Simulation summary

1. CdHgS₂ (R-3m), (10-10) face, 7.1 Å thick: hybrid DFT (HSE06) calculated minimum direct energy gap 1.196 eV
2. Sr4CaO5 (I4/m), (001) surface, 10.1 Å film: N12-SX calculated minimum direct energy gap 3.293 eV
3. LuBiO4 (P2/c), (001) surface, 10.8 Å film: HISS calculated minimum direct energy gap 3.130 eV
4. GaNbO₆Sr₂ (I4/m), (100) face, 11.1 Å thick: DFT (r2SCAN) calculated minimum direct energy gap 3.257 eV [experimental value: bulk GaNbO6Sr2 (I4/m): band gap = 3.8 eV (powder, diffuse reflectance)]
5. In₂Te₅(II) (C2/c): r²SCAN+D3(BJ) (remark: doubtful: the cells may differ in a second way, such as a distortion that only some of them made, so their differences needn't come from the stated change) calculated minimum direct energy gap 1.272 eV
6. As₂Mg₂Sr (P-3m1), (10-11) face, 13.5 Å thick: HISS calculated minimum direct energy gap 2.498 eV
7. AsCdCs, (100)-cut slab, around 9 Å in thickness, indices relative to the ordered structure's axes: hybrid DFT (HSE06) calculated minimum direct energy gap 1.053 eV
8. Al₄AsGaP₄ (Cm): hybrid DFT (HSE06) calculated minimum direct energy gap 2.601 eV